DFT results

Within r²SCAN, B2 RuAl is found to have a Hill-averaged Poisson ratio of 0.275, an aggregate compressional wave velocity V<sub>P</sub> of 6.864 km s⁻¹, a polycrystalline transverse sound velocity of 3.824 km s⁻¹ and a Debye characteristic temperature from elastic data of 535.5 K. Measurements on it find a Poisson's ratio of 0.28 (polycrystal, experimental column of Table 8).
B1 LiCl was studied in LDA, where its Hill-averaged Poisson ratio equals 0.227, its aggregate compressional wave velocity V<sub>P</sub> equals 5.822 km s⁻¹, its polycrystalline transverse sound velocity equals 3.459 km s⁻¹ and its Debye characteristic temperature from elastic data equals 458.4 K. Measurements on it find a Poisson's ratio of 0.217 (rock salt, 300 K, Hill average of measured single-crystal constants, ultrasonic pulse), a longitudinal speed of sound of 5.26 km/s (298 K), a transverse speed of sound of 3.108 km/s (rock salt, 300 K, Hill average of single-crystal constants, ultrasonic pulse) and a Debye temperature of 422 K (calorimetric, limit T to 0 K).